First-principles data

SnTe (Fm-3m), in the GeTe lattice by LDA → bulk modulus 98 GPa [experiment: unstrained SnTe (cubic, Fm-3m): bulk modulus = 43.5 GPa (300 K)]
ordered Ta0.5Nb0.5MoCo6 (P-6m2) by LDA (remark: doubtful: it includes the strain energy of another functional's geometry) → heat of formation -0.17 eV atom⁻¹
Cd5PbSe6 (P3m1) by MACE-MPA-0 (machine-learned potential) → heat of formation -0.59 eV atom⁻¹
Al2CoMn (P4/mmm), -1.2% isotropic strain within the (110) plane by PBEsol → volume per atom 11.6 Å³ per atom
In8N7P (Cm) by GFN1-xTB (tight binding) → volume per atom 18.5 Å³ per atom
Mo2WS6 (Cm), +0.75% axial strain in the [010] direction by optB88-vdW → energy difference ΔE with respect to the unstrained lattice 0.646 meV per atom, stress along the uniaxial loading direction (positive for tension) 1.488 GPa
ZrAl2PbO6 (P4/mmm) by r2SCAN → CBM effective mass 0.75 mₑ
δ-MoN (P63mc) by PET-OMAD-S (machine-learned potential) → heat of formation -0.63 eV atom⁻¹ [experiment: MoN (phase not stated): formation enthalpy = -70 kJ/mol]
ordered Sc0.8In0.2N (R-3m), -3% isotropic strain within the (0001) plane by PBE → lattice parameter a 3.134 Å, unit-cell edge length c 39.83 Å, theoretical density 5.363 g cm⁻³, average nearest-neighbor distance 2.233 Å, shortest bond length from In to its first coordination sphere 2.296 Å, longest center-to-vertex distance in the In coordination polyhedron 2.296 Å
VSi5C6 (P3m1), spin polarisation off by PBEsol → near-Fermi-level density of states (DOS, window half-width ≈ 0.4 eV) 0.183 states/eV per atom, total energy referenced to the ferromagnetically initialised calculation 8.21 meV per V atom
wurtzite InSb, -1% isotropic strain within the (11-20) plane by PBE → volume per atom 36.1 Å³ per atom [experiment: unstrained InSb (F-43m): volume = 34.12 Å³/atom (diffraction)]
SnGeC3 (R3m) by LDA → heat of formation 1.04 eV atom⁻¹
ZrAl2BaO6 (P4/mmm) by BLYP → CBM effective mass 0.63 mₑ
InZnGaO4 (R3m) by PBEsol → heat of formation -1.70 eV atom⁻¹
V6O7F5 (Amm2), Amm2 order with 60% unlike pairs by PBEsol → net magnetization 0.61 μB per atom
LiNa2SbO4 (P-6m2), -0.5% isotropic strain within the (0001) plane by PBEsol (remark: without LO-TO splitting) → ω_max(Γ) 795 1/cm
NbWV2O8 (Pmmm) by MACE-MPA-0 (machine-learned potential) (remark: without LO-TO splitting) → ω_max(Γ) 651 1/cm
NbCrPbCaO6 (F-43m), in the SrPbCrNbO6 lattice by PBE0 → theoretical bandgap 3.96 eV
NiRu (P4/mmm), +3% axial strain in the [100] direction by LDA → volume per atom 11.7 Å³ per atom
Ba2BiTaO6 (C2/m) by PBEsol → lattice parameter a 10.39 Å, lattice constant b 6.009 Å, unit-cell edge length c 6.086 Å, theoretical density 8.139 g cm⁻³, average nearest-neighbor distance 2.160 Å, lattice angle β of the conventional cell 125.2 degrees
PtPI, isolated sheet, +2% in-plane biaxial strain by r2SCAN → energy difference ΔE with respect to the unstrained lattice 8.152 meV per atom, average in-plane stress (tensile positive) 1.658 N/m
Pt3PbS4Se4 (P2/m) by LDA (remark: doubtful: it includes the strain energy of another functional's geometry) → heat of formation -0.33 eV atom⁻¹
ordered InP0.25As0.25Sb0.5 (P3m1), -2.25% (0001) biaxial strain, out-of-plane dimension fixed by r2SCAN → average nearest-neighbor distance 2.649 Å, shortest bond length from In to its first coordination sphere 2.542 Å, longest center-to-vertex distance in the In coordination polyhedron 2.811 Å
epsilon-Ti2N by r2SCAN → lattice parameter a 4.943 Å, unit-cell edge length c 3.028 Å, theoretical density 4.927 g cm⁻³, average nearest-neighbor distance 2.075 Å, shortest bond length from Ti to its first coordination sphere 2.075 Å, longest center-to-vertex distance in the Ti coordination polyhedron 2.076 Å [experiment: a = 4.945, c = 3.034 Å (diffraction), density = 4.913 g/cm³ (X-ray density)]